Computed values

crystal & space group & case & theory & remark & result & experiment \\
\hline
orthorhombic CdSb (cadmium antimonide) & Pbca, #61 & (001) biaxial strain, ε = +0.5% & PBE & - & lattice parameter a 6.634 angstrom; lattice parameter b 8.456 angstrom; c-axis lattice parameter 8.686 angstrom; theoretical density 6.384 g/cm³; mean NN distance 2.858 angstrom; minimum first-shell coordination distance d_min of Sb 2.856 angstrom & CdSb (Pbca): a = 6.471, b = 8.253, c = 8.526 Å (quoted from Almin, on the paper's own axes); unstrained CdSb (orthorhombic, Pbca): density 6.92 g/cm³ \\
NbMoS4 & P-6m2 & -0.75% uniaxial strain along [11-20] & GFN1-xTB (tight binding) & - & volume per atom 17.0 Å3/atom & - \\
Ca2BiNbO6 & Pmm2 & - & HSE06@PBE & - & computed minimum direct energy gap 3.127 eV & - \\
tetragonal W3MoO12 (tungsten molybdenum oxide) & P4, #75 & - & SevenNet-l3i5 (machine-learned potential) & - & volume per atom 14.4 Å3/atom & - \\
6H-ZnS & - & initial symmetry P63mc, configuration 2 & PBE+D3 & - & computed bandgap 2.19 eV & band gap 3.84 eV (6H) \\
HfTiB2 & P21/m & - & LDA & - & E_f -0.85 eV atom⁻¹ & - \\
trigonal Mg3CdZn2O6 (magnesium cadmium zinc oxide) & P3m1, #156 & (0001) biaxial strain, ε = -2% & PBE & - & lattice parameter a 3.276 angstrom; c-axis lattice parameter 16.42 angstrom; theoretical density 4.484 g/cm³; mean NN distance 2.000 angstrom; minimum first-shell coordination distance d_min of Cd 2.167 angstrom; longest Cd bond length in the first coordination shell 2.239 angstrom & - \\
monoclinic InCu7O4 (indium copper oxide) & P2/m, #10 & under uniaxial strain of +1% in the [001] direction & PBEsol & - & computed bandgap 0.00 eV & - \\
rhombohedral Ba2STe & R-3m, #166 & (0001) biaxial strain, ε = +0.75% & PBEsol+D3 & - & E_strained − E_unstrained 0.640 meV atom⁻¹; direction-averaged in-plane stress σ_ip (positive for tension) 0.416 GPa & - \\
rhombohedral GeTe & - & (10-10) biaxial strain, ε = -2.4% & PET-OMAD-S (machine-learned potential) & - & volume per atom 25.8 Å3/atom & unstrained GeTe (Fm-3m): volume 26.81 Å³/atom (diffraction) \\
SnSSe & - & freestanding sheet & r2SCAN & doubtful & VBM depth below vacuum 6.71 eV & - \\
PtNiGa2 & P4/mmm & +2.4% biaxial strain in the (001) plane & PBEsol & - & density of states N(E) averaged over approximately E_F ± 0.2 eV 0.502 states/eV per atom; E_strained − E_unstrained 1.911 meV atom⁻¹; direction-averaged in-plane stress σ_ip (positive for tension) 1.515 GPa & - \\
tetragonal ZrHf4N5 (zirconium hafnium nitride) & I4/m, #87 & - & PBE & doubtful & density of states N(E) averaged over approximately E_F ± 0.2 eV 0.308 states/eV per atom & - \\
CrNbN2 & Imma & - & PBEsol & - & magnetic moment 0.56 μB/atom & - \\
Li2ZnTiH8 & P-1 & at 5 GPa & SCAN & - & computed minimum direct energy gap 1.366 eV & - \\
D022 Al3Ti & I4/mmm, #139 & - & PBEsol+SOC & - & E_f -0.41 eV atom⁻¹ & formation enthalpy -0.369 eV/atom \\
trigonal Pb3SeTe2 & P-3m1, #164 & lattice parameters set to Hg3SeTe2 values & PBEsol & - & mean NN distance 2.929 angstrom; avg. NN distance at the Pb site (6 neighbors) 2.953 angstrom & - \\
1T-VTe2 & P-3m1, #164 & - & LDA & - & volume per atom 23.7 Å3/atom & VTe2 (C2/m): volume 24.47 Å³/atom (diffraction) \\
orthorhombic Mo2S3Te & Imm2, #44 & - & PBE+D3(BJ) & - & lattice parameter a 3.229 angstrom; lattice parameter b 25.65 angstrom; c-axis lattice parameter 5.553 angstrom; theoretical density 6.003 g/cm³; mean NN distance 2.450 angstrom; minimum first-shell coordination distance d_min of Te 2.694 angstrom & - \\
monoclinic SnK2Cl6 & - & (010) biaxial strain, ε = +0.8% & r2SCAN & - & lattice parameter a 7.123 angstrom; lattice parameter b 7.137 angstrom; c-axis lattice parameter 12.29 angstrom; theoretical density 2.654 g/cm³; mean NN distance 2.615 angstrom; minimum first-shell coordination distance d_min of Sn 2.447 angstrom & SnK2Cl6 (P21/c): a = 6.983, b = 7.012 Å (40 K, neutron powder diffraction, on the paper's own axes); unstrained SnK2Cl6 (cubic, Fm-3m): density 2.71 g/cm³ \\
BaCaTi2O6 & P4/mmm & +4.5% biaxial strain in the (110) plane & r2SCAN & - & volume per atom 12.9 Å3/atom & - \\
BaSrIrO4 & I4mm & - & MACE-MPA-0 (machine-learned potential) & - & Voigt–Reuss–Hill shear modulus 46.95 GPa; E_VRH 123.7 GPa; elastic stiffness constant C11 171.1 GPa; elastic stiffness constant C12 83.40 GPa; elastic stiffness constant C13 75.22 GPa; elastic stiffness constant C33 212.1 GPa & - \\
orthorhombic Y3GaN4 (yttrium gallium nitride) & Cmmm, #65 & - & PBEsol & - & Voigt–Reuss–Hill shear modulus 90.90 GPa; E_VRH 230.1 GPa; isotropic Poisson ratio (VRH) 0.266; isotropic aggregate V_P 6.824 km s⁻¹; polycrystalline shear wave velocity 3.856 km s⁻¹ & - \\
cubic Mn3SnN (manganese tin nitride) & Pm-3m, #221 & - & PBE & - & density of states N(E) averaged over approximately E_F ± 0.2 eV 0.829 states/eV per atom; degree of spin polarisation around E_F 5.64 %; largest on-site spin moment 1.045 μB & Mn3SnN (T1 tetragonal (c/a > 1)): ordered moment 3.5 μB (for Mn, Mn(III) site, approximate, preliminary data, neutron diffraction) \\
SrAl4 & I4/mmm & - & PBEsol & - & volume per atom 21.8 Å3/atom & - \\
monoclinic Ag5Cl4Br & C2/m, #12 & (001) biaxial strain, ε = +3% & PBEsol & - & volume per atom 21.0 Å3/atom & - \\
monoclinic AlGa2BN4 & Cm, #8 & - & PET-MAD-S 1.6 (machine-learned potential) & without LO-TO splitting & highest Γ-point phonon frequency 833 1/cm & - \\
trigonal PbGeSi2O8 & P3m1, #156 & - & PBEsol & - & volume per atom 20.8 Å3/atom & - \\
orthorhombic intermetallic TaW4Mo3 & Cmmm, #65 & under uniaxial strain of +1% in the [010] direction & PBEsol & - & computed bandgap 0.00 eV & - \\
B1 AgCl & - & (111) biaxial strain, ε = +1.6% & PBE & - & lowest zone-centre optic mode frequency (negative when imaginary) 81.60 1/cm & - \\
w-BN & P63mc, #186 & under uniaxial strain of +2% in the [0001] direction & vdW-DF-cx & - & E_strained − E_unstrained 7.372 meV atom⁻¹; σ (uniaxial, tension positive) 19.11 GPa & - \\
monoclinic KV4O8 (potassium vanadium oxide) & Cm, #8 & - & r2SCAN & - & magnetic moment 0.39 μB/atom & - \\